Simulation summary

* VCu$_2$NaO$_4$ (No. 31): r2SCAN+U enthalpy of formation -1.66 eV per atom
* WO$_2$ (tungsten(IV) oxide) (No. 187): r2SCAN+rVV10 enthalpy of formation -2.07 eV per atom; vs observed: WO2 (P21/c): formation enthalpy = -587 kJ/mol
* Pt$_3$Ni$_2$ (No. 12): DFT-r2SCAN enthalpy of formation -0.09 eV per atom
* beta-trisilicon tetranitride (No. 176): DFT-HSE06 enthalpy of formation -1.19 eV per atom; vs observed: formation enthalpy = -828 kJ/mol (powder, 298.15 K, fluorine combustion calorimetry)
* VOF (vanadium(III) oxyfluoride) (No. 11): r2SCAN+U+rVV10 enthalpy of formation -2.83 eV per atom
* β-GeS2 (P21/c): r2SCAN+rVV10 enthalpy of formation -0.39 eV per atom; vs observed: formation enthalpy = -125 kJ/mol (at 298 K, by fluorine bomb calorimetry)
* NbMoN (P4/nmm): DFT-r2SCAN enthalpy of formation -0.90 eV per atom
* Cu$_2$N$_4$H$_{12}$SO$_4$ (No. 122): r2SCAN+U enthalpy of formation -0.65 eV per atom
* PbSr$_2$BaTe$_4$ (No. 25): r2SCAN+rVV10 enthalpy of formation -1.65 eV per atom
* W$_6$ZrLi$_8$N$_{12}$ (No. 12): DFT-r2SCAN enthalpy of formation -0.92 eV per atom
* Cu2Ti3Nb2O12 (P-1): DFT-HSE06 enthalpy of formation -2.57 eV per atom
* InNaSe$_2$ (No. 166): r2SCAN+rVV10 enthalpy of formation -1.02 eV per atom
* In$_3$Se$_2$S$_2$ (No. 166): r2SCAN+rVV10 enthalpy of formation -0.67 eV per atom
* PdIr3O8 (Cmmm): DFT-r2SCAN enthalpy of formation -0.83 eV per atom
* BiRbCs$_2$ (No. 194): r2SCAN+rVV10 enthalpy of formation -0.52 eV per atom
* Cu9Zn5 (R-3m): DFT-r2SCAN enthalpy of formation -0.04 eV per atom
* NbGaAl4 (P6322): DFT-r2SCAN enthalpy of formation -0.17 eV per atom
* Ta3W4B2 (Cmmm): DFT-r2SCAN enthalpy of formation -0.43 eV per atom
* Ta2CS2 (P-3m1): vdW-DF-cx enthalpy of formation -0.96 eV per atom
* SnGeSeS (No. 26): r2SCAN+rVV10 enthalpy of formation -0.35 eV per atom
* Ta3W2B12 (R-3m): DFT-r2SCAN enthalpy of formation -0.52 eV per atom
* CsNbWO6 (Cc): DFT-r2SCAN enthalpy of formation -2.65 eV per atom
* Sc$_2$CN (No. 166): DFT-r2SCAN enthalpy of formation -1.19 eV per atom
* TaHg$_4$Bi$_2$O$_4$F$_4$ (No. 2): r2SCAN+rVV10 enthalpy of formation -1.84 eV per atom